Compound, Symmetry, System, Theory, Remark, Result, expt.
UIr2Si2, I4/mmm, -, r2SCAN meta-GGA, -, density of states within about 0.4 eV of the Fermi level 0.411 states/eV per atom; largest spin moment on one atom 2.257 μB, "UIr2Si2 (P4/nmm): ordered moment 0.1 μB (for U, neutron diffraction)"
AlZnCu2Se4, I-42m, "Sn_{Al}, 1 in 4", PET-OMat-S (machine-learned potential), -, substitution energy 0.99 eV, -
SnCdSeTe, R3m, "sheet, 4 layers", r2SCAN+D3(BJ), doubtful, work function 4.46 eV, -
CsPbI2Cl, Pmn21, -, r2SCAN meta-GGA, -, mean electron mass 0.63 electron masses, -
CuY3Mg3Ge2 (10-10), P-62m, 12.4 Å film, r2SCAN meta-GGA, -, work function 3.00 eV, -
NbZr2Hf2S10, P-3m1, "S_{Zr}⁰, 45-atom cell, from the pure elements", PET-MAD-S 1.6 (machine-learned potential), doubtful: it includes the strain energy of another functional's geometry, defect formation energy 7.04 eV, -
Co2RhRb2S4 (110), Fmmm, 4.9 Å film, r2SCAN meta-GGA, -, mean distance to the nearest neighbour 2.407 Å; distance between the film's outermost nuclei 5.459 Å; shortest distance between two atoms 2.106 Å, -
rubidium silver bismuth chloride (Rb2AgBiCl6), I4/m, "(100) face, 7.3 Å film", HSE06 hybrid DFT, -, electron affinity 3.14 eV, -
Sn6Ge2Te5Se3, Immm, -, r2SCAN meta-GGA, -, density 6.192 g/cm³; mean distance to the nearest neighbour 2.999 Å; lattice constant a 6.157 Å; lattice constant b 6.158 Å; lattice constant c 24.51 Å; mean distance from Te to its 6 nearest neighbours 3.092 Å, -
ZrNi2Sn, Fm-3m, "(110) surface, 11.0 Å film", DFT-LDA, -, work function 4.31 eV, -
distrontium copper trioxide (Sr2CuO3), Immm, "Al_{Cu}, 1 in 5", r2SCAN+SOC, "doubtful: the average over energy may be far from the value at the Fermi level itself, and can even change the other way", density of states within about 0.4 eV of the Fermi level 0.136 states/eV per atom, -
BiCaO2Cl (010), P21/m, 4.1 Å film, r2SCAN+D4+SOC, -, ionization potential 6.42 eV, -